How well do first-principles methods describe Ca2B2O5 (P21/c)?

Volume
- calculated, r2SCAN: 12.01 Å³/atom
- measured: 12.04 Å³/atom (diffraction)
- measured: 11.98 Å³/atom (diffraction)
- measured: 11.91 Å³/atom (293 K, diffraction)

Formation energy
- calculated, r2SCAN: -3.061 eV/atom
- measured: -2734.4 kJ/mol, or -3.1489 eV/atom (formation enthalpy, 298 K)

Density
- calculated, r2SCAN: 2.79 g/cm³
- measured: 2.85 g/cm³